Computed values

Nb2Cr4C3 (No. 164) was studied in r2SCAN, where its mass per unit volume equals 6.90 g/cm3, its energy relative to competing phases equals 218 meV/atom, its E_coh equals 5.59 eV per atom and its DOS(EF) equals 0.31 per eV per atom. FeAsO4 (No. 109) was studied in r²SCAN+U, where its maximum on-site magnetic moment equals 3.95 μB, its saturation magnetisation μ_0M_s equals 0.00 T and its energy change from FM to the most stable non-FM ordering equals -91 meV per magnetic atom. Measurements on FeAsO4 (P21/c) find an ordered moment of 4.01 μB (for Fe, 4.2 K, time-of-flight neutron powder diffraction).